Calculated properties

HISS+SOC predicts that GaBNP in Cmm2, No. 35 has a calculated minimum direct band gap of 2.406 eV.
GGA-PBEsol predicts that ScAl4N5 in Immm, No. 71 (-3.6% isotropic strain within the (001) plane) has a strong optical absorption onset E_onset at 10 μm⁻¹ of 3.854 eV, a reflectivity R(λ = 589 nm) of 20.90 %, an optical constant n at 589 nm of 2.682, a 589 nm extinction coefficient of 0.065, an optical constant n at 193 nm of 2.844 and a 193 nm extinction coefficient of 0.715. Measurements on Al0.8Sc0.2N (wurtzite, P63mc) find a refractive index of 2.124 (film, at 1550 nm, in the basal plane, prism coupling).
r2SCAN+D3(BJ) gives CH7Ga3O in P-1, No. 2 (-2.4% isotropic strain within the (010) plane) a calculated band gap of 2.97 eV.
r2SCAN meta-GGA gives WTeO6 in Cmmm, No. 65 (-1.6% isotropic strain within the (100) plane) an electron effective mass m* of 0.41 m_0.
vdW-DF2 gives Ga2SnTe in I-42d, No. 122 a calculated band gap of 0.00 eV.
BLYP predicts that W5Si3 in I4/mcm has an average DOS within approximately ±0.4 eV of the Fermi level of 0.574 states/eV per atom.
GGA-PBEsol predicts that Cd4MnPd5 in P4/mmm, No. 123 (antiferromagnetic order between adjacent (110) planes) has an average DOS within approximately ±0.4 eV of the Fermi level of 0.313 states/eV per atom and a highest spin moment of any atom of 3.845 Bohr magnetons.
GW (G0W0 from r2SCAN) gives SrCaZr2O6 in P4/mmm, No. 123 a calculated minimum direct band gap of 5.305 eV and an optical transition energy (median) of 10.17 eV.
HSE12 gives BaPb3O4 in Cmmm a calculated band gap of 1.09 eV.
GGA-PBEsol predicts that La3FeGaS7 in P63, No. 173 (antiferromagnetic order between adjacent (0001) planes) has an average DOS within approximately ±0.4 eV of the Fermi level of 0.307 states/eV per atom and a highest spin moment of any atom of 2.919 Bohr magnetons.
r2SCAN meta-GGA predicts that a free-standing 2D crystal of WMoTe4 has an a-axis length of 3.498 Å, a cell length b of 6.323 Å, a ⟨d_NN⟩ of 2.743 Å and an out-of-plane distance between the outermost atoms of 4.122 Å.
GGA-PBEsol predicts that Co4CuRuAl2 in Cmmm, No. 65 has a cell volume per atom of 11.4 Å³ per atom.
GGA-PBEsol predicts that Cu8Ag3 in C2/m, No. 12 has an E_form of 0.08 eV/atom.
GGA-PBEsol gives GaAlBi2 in Pmm2 (+3% biaxial strain in the (001) plane) a ⟨σ_∥⟩ (tension positive) of 1.672 GPa.
r2SCAN+rVV10 predicts that C7H7NO2Se4 in P21/c, No. 14 has a m_h* (harmonic average over directions) of 2.601 m_0.
MACE-MPA-0 (machine-learned potential) predicts that LaFeCuAl5 in Imm2 (+4.5% shear strain between [001] and [010]) has an energy difference ΔE with respect to the unstrained lattice of 5.128 meV/atom and a shear stress of 2.077 GPa.